Calculated properties

Ba7Al13 (P-3m1, no. 164)
functional: r2SCAN
volume per atom: 27.3 Å3/atom
observed: volume 27.82 Å³/atom (293 K, diffraction)

Na4MnSc3Te8 (R-3m, no. 166)
functional: r²SCAN+rVV10
volume per atom: 28.1 Å3/atom

HfRhSi2 (Pnma, no. 62)
functional: r2SCAN
volume per atom: 15.0 Å3/atom

YSn5 (Cmmm, no. 65)
functional: r2SCAN
volume per atom: 26.7 Å3/atom